Simulation summary

B2 TiCu by revPBE => average electron speed at the Fermi level 2.994 10⁵ m/s, largest local spin magnetic moment μ_spin 0.570 μ_B
Ca2HfRuO6 in P4/mmm, on the lattice of Sr2HfRuO6 by HSEsol (remark: doubtful) => largest local spin magnetic moment μ_spin 1.252 μ_B
WVC2 in Pmm2 by r2SCAN meta-GGA => near-Fermi-level density of states (DOS, window half-width ≈ 0.2 eV) 0.700 states/eV per atom, average electron speed at the Fermi level 3.096 10⁵ m/s
LaFeGe in P-62m by SevenNet-0 (machine-learned potential) => atomic volume 20.7 Å³ per atom
NaNbS2 in P63/mmc by revPBE => calculated energy gap 0.65 eV
GeSiO4 in I41md, +0.5% uniaxial strain along [110] by GGA-PBEsol => calculated energy gap 2.99 eV
L10 NiPt in P4/mmm by LAK => net magnetic moment μ 0.68 μB per atom; vs expt.: Ni0.5Pt0.5 (alloy, Fm-3m): saturation moment per atom 0.22 μB (average moment per atom)
Al2Pb in Fm-3m by GGA-PBE (remark: doubtful) => near-Fermi-level density of states (DOS, window half-width ≈ 0.2 eV) 0.238 states/eV per atom
Sb4SeTe5, freestanding sheet, in-plane εxx = εyy = +1% by GGA-PBE (remark: without LO-TO splitting) => top zone-centre optical mode 171 cm-1
HfZrN in Cmmm by GGA-PBE => atomic volume 15.8 Å³ per atom
InGaPAs in P3m1 by GW (G0W0 from PBE) => calculated minimum direct band gap 0.558 eV
KLaSn2O6 in P4/mmm by GGA-PBE => average electron effective mass 0.19 m0
VPbS2 in P63/mmc by PET-OMAD-S (machine-learned potential) => atomic volume 19.4 Å³ per atom
LiNiAs2O7 in P21 by r2SCAN meta-GGA => net magnetic moment μ 0.09 μB per atom
zinc-blende FeN in F-43m, +1.5% (001) biaxial strain, out-of-plane dimension fixed by PET-OMat-S (machine-learned potential) => strain-induced change in total energy 6.530 meV per atom, half-trace of the in-plane stress tensor (compression negative) 7.101 GPa
GeTiO4 in P312, +0.5% biaxial strain in the (0001) plane by rigid-ion Morse (force field) (remark: doubtful) => atomic volume 22.1 Å³ per atom